Task: estimate the optB86b-vdW result for CuZn₂ScSe₄ [I4̄2m, tetragonal] (-3% biaxial strain in the (001) plane).
Answer: volume per atom 23.2 Å³/atom

Task: estimate the PBEsol result for Si₂VMo₂N₅ [R3m, rhombohedral] (+1.5% uniaxial strain along [0001]).
Answer: volume per atom 8.8 Å³/atom

Task: estimate the PET-OMat-S (machine-learned potential) result for Ti₃Pt₃GeSi₂ [P6̄2m, hexagonal] (+1% biaxial strain in the (0001) plane).
Answer: volume per atom 15.5 Å³/atom

Task: estimate the SevenNet-0 (machine-learned potential) result for Pb₃SnS₄ [P4/mmm, tetragonal].
Answer: volume per atom 26.6 Å³/atom

Q: What does EDIP (force field) give for 3C-silicon carbide (-2% biaxial strain in the (001) plane)?
A: The volume per atom is 10.1 Å³/atom.
In experiments on unstrained SiC (F-43m), the volume is 10.35 Å³/atom (diffraction).

Q: What does optB88-vdW give for 1T-HfSe2 [P-3m1]?
A: The volume per atom is 25.7 Å³/atom.

Q: What does SevenNet-0 (machine-learned potential) give for NaLa₂FeO₆ [R3̄, rhombohedral]?
A: The volume per atom is 12.9 Å³/atom.

Q: What does rigid-ion Morse (force field) give for Sr2TiSnO6 [P4/mmm] (at 8 GPa)?
A: The volume per atom is 12.2 Å³/atom.